Calculated properties

When the (110) face of orthorhombic tridymite (silica) in C2221 (4.4 Å thick) is calculated with HSE06@PBE, the theoretical Eg (direct) is 7.243 eV. As measured, bulk SiO2 (P42/mnm) has an optical gap of 8.75 eV (single crystal, 290 K, optical absorption threshold). When the (111) face of strontium hydride (SrH2) in Fm-3m (10.2 Å thick) is calculated with r2SCAN meta-GGA (remark: doubtful: it includes the strain energy of another functional's geometry), the γ_surf is 0.3 J/m^2.